Computed values

GeSiO₄ [P321, no. 150] by DFT-PBE -> energy of formation -2.10 eV per atom
TiMoRu₂ [P4/mmm, no. 123] by PET-MAD-S 1.6 (machine-learned potential) -> bulk modulus 193 GPa
PdPtS₂ [C2/m, no. 12] by PBE+D3(BJ) -> mean distance from the S site to its 3 nearest neighbours 2.312 Å
Ga2TeSe, sheet, +2% uniaxial strain in its plane, at right angles to a shortest lattice vector by DFT (LDA) (remark: doubtful) -> electron affinity 4.70 eV
rutile titanium dioxide [P4₂/mnm, no. 136] by PET-MAD-S 1.6 (machine-learned potential) (remark: without LO-TO splitting) -> top optical phonon 780 cm⁻¹ [lab value: highest zone-centre phonon = 826 cm⁻¹ (rutile, B2g, highest Raman-active mode)]
In₄PAs₃ [Amm2, no. 38] by DFT-r2SCAN -> volume 27.8 Å³ per atom
NiVO₃ [Cmcm, no. 63] by DFT-PBEsol (remark: doubtful) -> net moment 0.20 μB per atom
palladium (Pd) by DFT-r2SCAN (remark: doubtful) -> energy relative to the hcp structure -39.21 meV/atom
tungsten dioxide (WO₂), 2D sheet by DFT (LDA) -> electron affinity 5.26 eV
barium iron niobate (Ba₂FeNbO₆) [P4/mmm, no. 123], pressure: 7.5 GPa by HSE03 -> net moment 0.50 μB per atom
TiBi₂S₆ [Fdd2, no. 43] by DFT-PBE -> hole mass (harmonic mean over directions) 0.725 m_e
rock-salt indium nitride [Fm3̄m, no. 225] by WC -> Poisson's ratio (Hill average) 0.256, longitudinal speed of sound in a polycrystal 6.126 km/s, transverse speed of sound in a polycrystal 3.506 km/s, elastic Debye temperature 499.3 K [lab value: InN (wurtzite, P63mc): Debye temperature = 660 K (calorimetric, calorimetry)]
VTaO₄ [Cmmm, no. 65], uniaxially strained by +2.4% along [001], zero transverse strain by DFT-PBE -> calculated band gap 0.00 eV
InGaAlP₃ [Cm, no. 8] by RPBE+D3 -> volume 22.4 Å³ per atom
hexagonal diamond tin by DFT-PBE -> volume 36.7 Å³ per atom [lab value: Sn (I41/amd): volume = 27.06 Å³/atom (298 K, diffraction)]
MoSeTe [R3m, no. 160] by DFT (LDA) -> calculated smallest direct gap 1.325 eV
HfPtS₄ [P2/m, no. 10], +0.8% [001] uniaxial strain by rev-vdW-DF2 (remark: doubtful) -> hole mass (harmonic mean over directions) 0.614 m_e
YAH (yttrium orthoaluminate), -1.6% [11̄00] uniaxial strain by MACE-MPA-0+D3(BJ) (machine-learned potential) -> volume 11.8 Å³ per atom [lab value: unstrained YAlO3 (P63/mmc): volume = 12.34 Å³/atom (diffraction)]
V₂Sn₂S₇Se [Cm, no. 8], without spin polarization by revPBE -> calculated band gap 0.00 eV
tin(IV) fluoride (SnF₄) [I4/mmm, no. 139], (001)-plane biaxial strain: -1.6% by r2SCAN+D3(BJ) -> mean electron mass 0.55 electron masses
LiBSiS₄ [I4̄, no. 82] by DFT-PBEsol -> hole mass (harmonic mean over directions) 0.605 m_e, shear modulus (Hill average) 24.99 GPa, Young's modulus (Hill average) 63.94 GPa, elastic constant C11 82.69 GPa, elastic constant C12 17.64 GPa
antifluorite potassium telluride, under +6.75% shear between [001] and [110] by B3PW91 -> calculated smallest direct gap 3.600 eV
zirconium germanate (ZrGeO₄) [I4̄m2, no. 119] by PBEsol+D3(BJ)-ATM (remark: without LO-TO splitting) -> top optical phonon 726 cm⁻¹ [lab value: ZrGeO4 (I41/a): highest zone-centre phonon = 802 cm⁻¹ (powder, Raman spectroscopy)]
SSeI4 [Cmmm], at 1 GPa by rev-vdW-DF2 -> lowest optical phonon at the zone centre (negative if imaginary) -164.3 cm⁻¹